Formula & Space group & Case & Method & Calculated band gap [eV] & experimental value \\
\hline
PbBrI & R3m, #160 & ε_biax = +1.2% in the (0001) plane & rev-vdW-DF2 & 2.30 & - \\
Ge4S3Se5 & C2 & +2% biaxial strain in the (001) plane, other dimensions held & PBE & 1.78 & - \\
Pb2AsTaO6 & Amm2, #38 & +2% uniaxial strain parallel to [001] & PBEsol & 0.87 & - \\
alpha-germanium(II) selenide & Pnma, #62 & -2.4% (100) biaxial strain, out-of-plane dimension fixed & GW (G₀W₀@PBE) & 0.32 & unstrained GeSe (Pnma): band gap 1.13 eV (single crystal, room-temperature absorption) \\
HfTiSnSiO8 & I-4m2, #119 & at 4 GPa & r²SCAN & 3.14 & - \\
Hg4Te3Se & P-43m, #215 & - & LDA+U & 0.00 & - \\
Li4TiCO6 & C2, #5 & ε_biax = -3% in the (001) plane & LDA & 4.26 & - \\
C54-titanium disilicide & - & ε_biax = -2% in the (001) plane & WC & 0.00 & unstrained TiSi2 (Fddd): band gap 0 eV (a metal, no gap) \\